DFT results

Q: What does r2SCANh give for Ra2AcSbO6 [P-3m1]?
A: The computed smallest valence-to-conduction band separation at the same k-point is 3.36 eV, the ρ_calc is 7.01 g/cc and the energy above the convex hull of competing phases is 223 meV/atom.

Task: estimate the HSE06 result for YCuTe2 [P2/m].
Answer: computed smallest valence-to-conduction band separation at the same k-point 1.21 eV

Task: estimate the HSE06 result for Cs3Sn2Br7 [I4/mmm, no. 139].
Answer: computed smallest valence-to-conduction band separation at the same k-point 1.30 eV

Task: estimate the HSE06 result for CaY2Te4 [C2/m, no. 12].
Answer: computed smallest valence-to-conduction band separation at the same k-point 1.86 eV

As measured, Nb2O5 (orthorhombic, Pbam) has a band gap of 3.5 eV.
Q: What does HSE06 give for R-Nb2O5?
A: The computed smallest valence-to-conduction band separation at the same k-point is 4.44 eV.

Task: estimate the r²SCAN result for Rb3MgH5 [I4/mcm].
Answer: computed smallest valence-to-conduction band separation at the same k-point 3.50 eV

Task: estimate the r2SCANh result for BaNbO2N [Pmc21, no. 26].
Answer: computed smallest valence-to-conduction band separation at the same k-point 2.79 eV, ρ_calc 6.39 g/cc and energy above the convex hull of competing phases -51 meV/atom

Q: What does HSE06 give for CsNiBr3 [P63/mmc, no. 194]?
A: The computed smallest valence-to-conduction band separation at the same k-point is 3.69 eV.

Q: What does HSE06 give for RbPbBr3 [Pnma, no. 62]?
A: The computed smallest valence-to-conduction band separation at the same k-point is 3.80 eV.

Q: What does HSE06 give for KMnCrTe2 [P42/mmc]?
A: The computed smallest valence-to-conduction band separation at the same k-point is 1.61 eV.

Task: estimate the HSE06 result for SrPbHf2O6 [R3, no. 146].
Answer: computed smallest valence-to-conduction band separation at the same k-point 4.54 eV

Task: estimate the HSE06 result for Ba3CdTa2O9 [P-3m1, no. 164].
Answer: computed smallest valence-to-conduction band separation at the same k-point 5.32 eV, ρ_calc 7.86 g/cc and energy above the convex hull of competing phases -43 meV/atom

Task: estimate the r2SCAN+U result for RbCrCl3 [P3121, no. 152].
Answer: computed smallest valence-to-conduction band separation at the same k-point 0.51 eV

Q: What does r2SCANh give for hexagonal antiperovskite Ba3SbN?
A: The computed smallest valence-to-conduction band separation at the same k-point is 1.60 eV, the computed band gap with SOC is 1.49 eV, the ρ_calc is 5.46 g/cc and the energy above the convex hull of competing phases is -133 meV/atom.

Q: What does r²SCAN give for SrCuN [Cmcm, no. 63]?
A: The computed smallest valence-to-conduction band separation at the same k-point is 0.32 eV.

Q: What does HSE06 give for HgAuI3 [Cc]?
A: The computed smallest valence-to-conduction band separation at the same k-point is 2.67 eV.

Task: estimate the HSE06 result for Si5O7(BO3)2 [P-6, no. 174].
Answer: computed smallest valence-to-conduction band separation at the same k-point 7.84 eV

Task: estimate the r2SCAN+U result for Li3Fe2O5 [P-1].
Answer: computed smallest valence-to-conduction band separation at the same k-point 0.96 eV

Q: What does r2SCAN+U give for Ba2Ni2O5 [Amm2, no. 38]?
A: The computed smallest valence-to-conduction band separation at the same k-point is 1.62 eV.

Task: estimate the HSE06 result for TeS7Cl2 [Cm, no. 8].
Answer: computed smallest valence-to-conduction band separation at the same k-point 3.20 eV

Task: estimate the HSE06 result for Cs4PtAu2 [I-42d].
Answer: computed smallest valence-to-conduction band separation at the same k-point 2.10 eV

In the lab, PbZrF6 (Cmme) shows a density of 5.9 g/cm³.
Task: estimate the HSE06 result for PbZrF6 [P-6, no. 174].
Answer: computed smallest valence-to-conduction band separation at the same k-point 6.16 eV, ρ_calc 5.74 g/cc and energy above the convex hull of competing phases 90 meV/atom

In the lab, CuCl (γ, F-43m) shows a band gap of 3.39 eV.
Task: estimate the HSE06 result for CuCl [I41/amd].
Answer: computed smallest valence-to-conduction band separation at the same k-point 3.00 eV

Q: What does HSE06 give for CsLi2Bi [Fm-3m]?
A: The computed smallest valence-to-conduction band separation at the same k-point is 1.09 eV.

Experiment gives Cs2SnI2Cl2 (I4/mmm) an optical gap of 2.62 eV.
Q: What does r²SCAN give for Cs2SnI2Cl2 [Fmm2, no. 42]?
A: The computed smallest valence-to-conduction band separation at the same k-point is 2.07 eV.

Q: What does HSE06 give for LiBeN [Pnma, no. 62]?
A: The computed smallest valence-to-conduction band separation at the same k-point is 2.99 eV, the ρ_calc is 1.93 g/cc and the energy above the convex hull of competing phases is 35 meV/atom.

Q: What does HSE06 give for WMo3Se4I4 [R3m, no. 160]?
A: The computed smallest valence-to-conduction band separation at the same k-point is 1.90 eV.

Q: What does r²SCAN give for CuMnF4 [C2/m]?
A: The computed smallest valence-to-conduction band separation at the same k-point is 0.42 eV.

Task: estimate the HSE06 result for Rb3LaF6 [P21/c, no. 14].
Answer: computed smallest valence-to-conduction band separation at the same k-point 8.10 eV

When CdO (Fm-3m) is measured, the smallest direct gap is 2.22 eV (polycrystal, optical, degenerate n-type, annealed at 800 C, Burstein-shifted, photocurrent spectroscopy).
Q: What does HSE06 give for wurtzite CdO?
A: The computed smallest valence-to-conduction band separation at the same k-point is 1.11 eV.

Task: estimate the HSE06 result for CuSbF6 [R-3, no. 148].
Answer: computed smallest valence-to-conduction band separation at the same k-point 0.79 eV

Q: What does r2SCAN+U give for Sr3Mn2O8 [R-3m, no. 166]?
A: The computed smallest valence-to-conduction band separation at the same k-point is 2.24 eV.